Calculated properties

Within AM05, Au₂NpGe₂ [I4/mmm, no. 139] (+0.75% uniaxial strain parallel to [100]) (remark: not the ground state) is found to have a net moment of 0.81 μB/atom. Zr₄Sr₃BaO₁₂ [P-42m, no. 111] was studied in WC, where its calculated smallest direct gap equals 3.590 eV. Within PET-OMat-S (machine-learned potential), Nb₂CoLaO₇Cl [P4/mmm, no. 123] is found to have a bulk modulus of 135 GPa. AlPd₂Y₃ [P4/mmm, no. 123] was studied in PBEsol+DMFT, where its largest lasting moment of a d shell in the paramagnet equals 0.000 μB, its largest instantaneous moment of a d shell equals 0.747 μB and its mass enhancement of the quasiparticles equals 1.005. Within MACE-MPA-0 (machine-learned potential), tantalum(V) oxide (Ta₂O₅) [Cmmm, no. 65] is found to have a volume of 14.2 Å³/atom. Experimentally, Ta2O5 (Pmmm) has a volume of 12.73 Å³/atom (diffraction). Within AM05, Zn₅Au [Cmmm, no. 65] is found to have a calculated band gap of 0.00 eV. Within sX-LDA, lonsdaleite elemental silicon (under +0.75% shear between [11-20] and [0001]) is found to have a calculated smallest direct gap of 1.274 eV and a hole mass (harmonic mean over directions) of 0.252 m_e. As measured, unstrained Si (diamond, Fd-3m) has a smallest direct gap of 3.4 eV (approximate). As measured, unstrained Si (phase not stated) has a hole mass of 0.16 m_e (lowest hole mass). Within PBEsol, Cr₃Fe₂O₁₂ [P2₁/c, no. 14] (remark: not the ground state; without LO-TO splitting) is found to have a top optical phonon of 993 cm-1.